{"compound": "TiNi2Pb", "space_group": "Fm-3m", "method": "MACE-MPA-0 (machine-learned potential)", "cell volume per atom [Å^3/atom]": 15.2}
{"compound": "TiCoSi", "space_group": "P-62m", "method": "MACE-MPA-0 (machine-learned potential)", "cell volume per atom [Å^3/atom]": 12.9}
{"compound": "In3Al2As5", "space_group": "R3m", "system": "at 2 GPa", "method": "SevenNet-l3i5+D3(BJ) (machine-learned potential)", "cell volume per atom [Å^3/atom]": 25.5}
{"compound": "W2Ru3Al3", "space_group": "Amm2", "method": "HSE06", "cell volume per atom [Å^3/atom]": 14.2}
{"compound": "strontium orthosilicate (Sr2SiO4)", "space_group": "Fddd", "method": "PBEsol", "cell volume per atom [Å^3/atom]": 14.9}
{"compound": "dinickel germanide (Ni2Ge)", "space_group": "P63/mmc", "system": "+2% biaxial strain in the (0001) plane", "method": "r2SCAN", "cell volume per atom [Å^3/atom]": 11.8}
{"compound": "Ti3Mo3RhCu", "space_group": "R3", "method": "PET-MAD-S 1.6 (machine-learned potential)", "cell volume per atom [Å^3/atom]": 14.9}
{"compound": "KLi2F3", "space_group": "I4/mmm", "method": "LDA", "cell volume per atom [Å^3/atom]": 10.8}
{"compound": "MgZn4SSe4", "space_group": "I-4m2", "method": "r2SCAN+rVV10", "cell volume per atom [Å^3/atom]": 22.5}
{"compound": "LaScCu2O4", "space_group": "P-3m1", "method": "r2SCAN", "cell volume per atom [Å^3/atom]": 15.5}
{"compound": "Ac2SeSBr2", "space_group": "P-4m2", "system": "+0.5% biaxial strain in the (001) plane", "method": "r2SCAN+D3(BJ)", "cell volume per atom [Å^3/atom]": 32.6}
{"compound": "hexagonal barium iodide", "method": "PET-MAD-S 1.6 (machine-learned potential)", "cell volume per atom [Å^3/atom]": 42.3, "experiment": "BaI2 (Pnma): volume 42.18 Å³/atom (diffraction)"}
{"compound": "MgPtIn", "space_group": "F-43m", "method": "HISS", "cell volume per atom [Å^3/atom]": 21.1}
{"compound": "Hg5SSe4", "space_group": "I-4m2", "method": "r2SCAN", "cell volume per atom [Å^3/atom]": 28.8}
{"compound": "ZrWCoSi2", "space_group": "I-4m2", "system": "-3% biaxial strain in the (110) plane", "method": "r2SCAN", "cell volume per atom [Å^3/atom]": 14.7}
{"compound": "Mg2Zn2Se3S", "space_group": "Pc", "method": "PBEsol", "cell volume per atom [Å^3/atom]": 23.4}